Computed values

PBE0@PBE gives an isolated sheet of Sb2Se3 (space group #62) (2L) an electron affinity of 3.77 eV. In the lab, Sb2Se3 (Pnma) shows an electron affinity of 4.15 eV.
PBE+D3(BJ) predicts that an isolated sheet of tetradymite-type Sb2SeTe2 (thickness 1 layer) has an electron affinity of 4.21 eV.
PBE+D3(BJ) predicts that a sheet of monoclinic InSe (space group C2/m) (3 layers) has an electron affinity of 4.09 eV. In the lab, InSe (layered, R3m) shows an electron affinity of 4.45 eV (few layers).
LDA gives Cd3Zn2S3Se2(11-20) (space group #160) (thickness t = 4.1 Å) an electron affinity of 3.78 eV.